Computed values

At the r2SCAN level, Mo4SiGe (I422) shows a ρ of 9.030 g/cm^3, an avg. NN distance r_NN of 2.555 Å, a mean Si–neighbor distance (10 nearest neighbors) of 2.567 Å and a mean Ge–neighbor distance (10 nearest neighbors) of 2.567 Å.
According to HSE06, LuAl (Pm-3m) (-1.6% uniaxial strain along [001]) has a cell volume per atom of 22 Å³/atom.
According to r2SCAN+D3(BJ), LuSbO4 (I4_1/a) has a conduction-band effective mass of 0.37 m_0.
At the rVV10 level, Na2AcYTeS3 (Pm) (remark: doubtful) shows a reciprocal of the direction-averaged inverse hole effective mass of 0.564 m_0.
According to SCAN, Nb3Sb (Pm-3n) has a cell volume per atom of 19 Å³/atom. In experiments on Nb3Sb (Pm-3n), the volume is 18.19 Å³/atom (diffraction).
At the PET-OMAD-S (machine-learned potential) level, Na2AsH (I4mm) shows a second-order elastic constant C44 of 5.34 GPa, a VRH Poisson's ratio of 0.289, a longitudinal wave velocity of the polycrystalline aggregate of 3.704 km/s, a transverse elastic wave velocity in the polycrystal of 2.016 km/s and a Debye characteristic temperature from elastic data of 240.7 K.
According to optB88-vdW, Hf2RuCu (Fm-3m) (uniaxial [110] strain of -0.8%) has a theoretical energy gap of 0.0 eV.
According to PBEsol, CaAuNiGe2 (I-4m2) has a cell volume per atom of 18 Å³/atom.
At the PBEsol level, ScCuSi (P63/mmc) (+1.6% biaxial strain in the (0001) plane) shows a density of electronic states g(E) within roughly 0.2 eV on either side of the Fermi level of 0.494 states/eV per atom, an E_strained − E_unstrained of 6.291 meV per atom and an average in-plane normal stress (+ tensile, − compressive) of 4.054 GPa.
According to OFR2, Sr2PtAl (R3m) has a density of electronic states g(E) within roughly 0.2 eV on either side of the Fermi level of 0.830 states/eV per atom and an average v_F of 4.157 10⁵ m/s.
At the EAM (force field) level, NiCu2Al (F-43m) shows a cell volume per atom of 13 Å³/atom.
According to PBEsol, LiO8 (Cm) (at 3 GPa) has a lowest q = 0 optical phonon frequency ν_opt (minus sign if imaginary) of -34.54 cm^-1.
At the EAM (force field) level, AgNi2Cu3 (P6/mmm) shows a bulk elastic modulus of 134 GPa.
According to LDA, CdHgZn5Te7 (R3m) has a theoretical E_g^dir of 0.387 eV.
According to PET-OMat-S (machine-learned potential), MnGaGe (P4/nmm) (biaxially strained by -2.4% in the (100) plane) (remark: without LO-TO splitting) has a top zone-centre optical mode of 280 cm^-1.
According to HISS, InAu2AsS4 (P1) has a theoretical energy gap of 2.0 eV.
According to PET-OMat-S (machine-learned potential), VAu7 (Fm-3m) (lattice parameters set to VRh7 values) (remark: without LO-TO splitting) has a top zone-centre optical mode of 275 cm^-1.
At the PBEsol level, PtIrSi (F-43m) shows a ΔE_f of -0.7 eV/atom.
According to DD-PBE0, LiO4Cl (I-42m) has a theoretical energy gap of 10.9 eV.
At the r2SCAN level, Au3Cd (Pm-3m) (remark: doubtful) shows an average v_F of 11.96 10⁵ m/s.
At the LDA level, Ir3Au (Cmmm) (lattice parameters set to Pt3Au values) shows a theoretical energy gap of 0.0 eV.
According to AM05, CaZnGe (P6_3/mmc) has a ΔE_f of -0.5 eV/atom.
At the PBEsol+DMFT level, Ta3MoSiP3 (Amm2) shows a theoretical energy gap of 0.0 eV.
At the SevenNet-0+D3(BJ) (machine-learned potential) level, HgHfF6 (R-3) (remark: doubtful: it relaxed to a cell whose proportions differ from the given one's by over 8%) shows a shear modulus (VRH average) of 9.85 GPa, a Hill Young's modulus E_H of 24.50 GPa, a second-order elastic constant C11 of 27.37 GPa, a second-order elastic constant C12 of 2.95 GPa, a second-order elastic constant C13 of 14.26 GPa and a second-order elastic constant C33 of 33.52 GPa.
At the GAM level, In2AlGaTe4 (Cm) (remark: doubtful: it relaxed to a cell whose proportions differ from the given one's by over 8%) shows a ΔE_f of -0.1 eV/atom.
At the PET-OMat-S (machine-learned potential) level, Cu2HgGeS3Te (Cm) shows a Debye characteristic temperature from elastic data of 240.0 K.
At the HSE12 level, Ba2HFCl2 (P-4m2) (lattice parameters set to Sr2HFCl2 values) (remark: without LO-TO splitting) shows a top zone-centre optical mode of 967 cm^-1.
At the PBEsol level, Sr2AlO3H (I4mm) shows a cell volume per atom of 13 Å³/atom.
At the r2SCAN level, CoP2O6 (P-31m) (remark: not the ground state; without LO-TO splitting) shows a top zone-centre optical mode of 874 cm^-1.
At the BEEF-vdW level, MnPd3 (R-3m) shows a density of electronic states g(E) within roughly 0.4 eV on either side of the Fermi level of 0.894 states/eV per atom, a spin polarisation in the vicinity of the Fermi level of -9.95 % and a largest on-site spin moment of 4.042 Bohr magnetons. As measured, MnPd3 (long-period Cu3Au-type superlattice, I4/mmm) has an ordered moment of 4.1 μB (powder, for Mn, neutron diffraction).
According to PET-MAD-S 1.6 (machine-learned potential), ZnAl6SiN8 (P-42m) has a cell volume per atom of 10 Å³/atom.
At the r2SCANh level, CsKP2O4 (C2) shows a theoretical energy gap of 3.9 eV.